DFT results

formula	space group	system	theory	VBM depth below vacuum [eV]	observed
Rb₂Ag(SCN)₃	#14	(010) face, terminated by Rb over N, from the bulk band edges	r²SCAN	5.23	-
K₃Ta₂AsS₁₁	#9	(010) face, terminated by a half layer of K over S, a half layer of K and S, from the bulk band edges	r²SCAN	4.57	-
NaCuF₃	#14	(010) face, terminated by F over F and Na, from the bulk band edges	HSE06	7.96	-
Nb₂O₅	#1	(001) face, terminated by 3 O over O, 3 O and 4 Nb, from the bulk band edges	HSE06	7.11	Nb2O5 (phase not stated): ionisation energy = 7.79 eV
Cd4TeSe3	Pmm2	(001) surface, ending in half a plane of Cd over TeSe, from the bulk band edges	r2SCAN+rVV10	5.38	-
cubic perovskite CsHgF3	Pm-3m	(110) surface, ending in half a plane of F over CsHgF, from the bulk band edges	r²SCAN	6.85	-
LaSi₂P₆	#36	(110) face, terminated by P over 2 P, from the bulk band edges	HSE06	5.28	-
CsSeCN	#62	(010) face, terminated by CsSeCN over CsSeCN, from the bulk band edges	r2SCAN+rVV10	5.30	-
Sr₃Co(CN)₃	#176	(0001) face, terminated by Sr3Co(CN)3 over Sr3Co(CN)3, from the bulk band edges	r²SCAN	2.71	-
AgAlTeSe	I212121	(101) surface, ending in Te over Al, from the bulk band edges	r2SCAN+rVV10	5.77	-
In₃CrF₆	#148	(011̄2) face, terminated by In over F, from the bulk band edges	HSE06	4.96	-
BaSn2S5	Pccn	(001) surface, ending in Ba over 3 S, from the bulk band edges	HSE06	5.87	-
CsLa₂CuSe₄	#63	(100) face, terminated by CsLa₂CuSe₄ over CsLa₂CuSe₄, from the bulk band edges	HSE06	4.73	-
BiAs3S6	P21/m	(10-2) surface, ending in Bi over S, from the bulk band edges	HSE06	5.58	-
Sr6SnO8	Fm-3m	(100) surface, ending in Sr2SnO4 over O, from the bulk band edges	HSE06	5.25	-
LaTiSbO₆	#163	(101̄0) face, terminated by a half layer of La₂O₄ over TiSb, from the bulk band edges	r²SCAN	6.90	-
SrRhTeO₆	#149	(101̄0) face, terminated by a half layer of SrO₂ over Te, from the bulk band edges	HSE06	5.77	-
C₆H₂Cl₄InN₂S₄	#63	(010) face, terminated by 2 N over 4 S and 2 Cl, from the bulk band edges	HSE06	5.66	-
LaY₇O₁₂	#24	(101) face, terminated by LaO₂ over Y₂O₂, from the bulk band edges	HSE06	5.12	-
Ge2Sb2Se5	P-3m1	(01-13) surface, ending in GeSbSe2 over Se, from the bulk band edges	r2SCAN+rVV10	4.42	-
β-SnSe	Cmcm	(010) surface, ending in Sn over Se, from the bulk band edges	HSE06	4.34	SnSe (orthorhombic (GeS-type, Pnma)): ionisation energy = 4.92 eV ((100) face, XPS secondary cut-off)
MgCd₃S₄	#215	(110) face, terminated by Cd₂S₂ over MgCdS₂, from the bulk band edges	HSE06	6.95	-
ilmenite-type MnSnO3	R-3	(01-12) surface, ending in O over O and Mn, from the bulk band edges	HSE06	6.05	-
CaCr(PO₄)₂	#12	(001) face, terminated by a half layer of Ca over O, from the bulk band edges	r²SCAN	5.01	-
C18H20CuN4O6	P-1	(1-11) surface, ending in H over OH4, from the bulk band edges	HSE06	6.63	-
BaAs₂	#7	(011) face, terminated by As over Ba, from the bulk band edges	HSE06	3.96	-
BaO₃	#41	(011) face, terminated by a half layer of O over 2 O, from the bulk band edges	r²SCAN	4.21	-
argyrodite Li₆O(PO₄)Br	-	(211) face, terminated by Li₂O₂ over O₂P (out of O₂PBr) and Li, from the bulk band edges	HSE06	7.20	-
Ca4ZrN4	P-1	(01-1) surface, ending in Ca over N and Ca, from the bulk band edges	HSE06	2.84	-
Ba₄In₂Te₂S₅	#127	(001) face, terminated by a half layer of Te over In, from the bulk band edges	r2SCAN+rVV10	6.25	-
wolframite-type GaTaO₄	-	(011) face, terminated by O over Ga, from the bulk band edges	r²SCAN	7.28	-
HfZr3O8	I-42m	(112) surface, ending in 2 O over 2 O and HfZr3, from the bulk band edges	r²SCAN	7.53	-